Calculated properties

Q: What does revPBE give for FeSO4 (Pnma)?
A: The lattice constant a is 8.861 Å, the lattice constant b is 7.056 Å and the lattice constant c is 4.948 Å.
Experimentally, it has a = 8.704, b = 6.801, c = 4.787 Å (293 K, diffraction, on the paper's own axes).

Q: What does BEEF-vdW give for CaTiSiO<sub>5</sub> (C2/c)?
A: The lattice constant a is 6.665 Å, the lattice constant b is 8.785 Å, the lattice constant c is 7.121 Å and the cell angle β is 114.02 degrees.

Task: estimate the rev-vdW-DF2 result for cubic Gd<sub>2</sub>O<sub>3</sub>.
Answer: lattice constant a 10.801 Å
In experiments on it, a = 10.813 Å.

Task: estimate the LAK result for CaC<sub>2</sub> (I4/mmm).
Answer: lattice constant a 3.887 Å and lattice constant c 6.413 Å
Measurements on it find a = 3.89, c = 6.38 Å (I, tetragonal).

Q: What does r2SCAN+rVV10 give for theta-Fe<sub>4</sub>Al<sub>13</sub>?
A: The lattice constant a is 15.317 Å, the lattice constant b is 7.976 Å, the lattice constant c is 12.301 Å and the cell angle β is 107.77 degrees.
In the lab, Fe4Al13 (C2/m) shows a = 15.495, b = 8.084, c = 12.491 Å (monoclinic, powder XRD, on the paper's own axes).

Task: estimate the optB88-vdW result for α-B<sub>6</sub>O.
Answer: lattice constant a 5.390 Å and lattice constant c 12.300 Å
As measured, B6O (R-3m) has a = 5.37, c = 12.31 Å (rhombohedral, hexagonal axes).

Q: What does revPBE give for KAg<sub>2</sub>SbS<sub>3</sub> (P-1)?
A: The lattice constant a is 6.980 Å, the lattice constant b is 9.762 Å, the lattice constant c is 11.313 Å, the cell angle α is 91.73 degrees, the cell angle β is 92.10 degrees and the cell angle γ is 89.77 degrees.

Task: estimate the revPBE result for Ca<sub>2</sub>CuO<sub>3</sub> (Immm).
Answer: lattice constant a 3.329 Å, lattice constant b 3.862 Å and lattice constant c 12.276 Å
When Ca2CuO3 (Immm) is measured, a = 3.259, b = 3.779, c = 12.239 Å (diffraction, on the paper's own axes).

Task: estimate the revPBE result for CsOs<sub>2</sub>O<sub>6</sub> (Fd-3m).
Answer: lattice constant a 10.305 Å
Measurements on it find a = 10.149 Å (β-pyrochlore).

Q: What does RPBE give for L21 Ru<sub>2</sub>MnGa?
A: The lattice constant a is 6.029 Å.
As measured, it has a = 5.992 Å (L21, 298 K).

Q: What does BEEF-vdW give for RbPb<sub>2</sub>Cl<sub>5</sub> (P2<sub>1</sub>/c)?
A: The lattice constant a is 9.187 Å, the lattice constant b is 8.488 Å, the lattice constant c is 12.917 Å and the cell angle β is 90.62 degrees.

Task: estimate the PBE+D3 result for hexagonal YSi<sub>2</sub>.
Answer: lattice constant a 4.054 Å and lattice constant c 3.886 Å
As measured, it has a = 3.85, c = 4.14 Å (AlB2 type).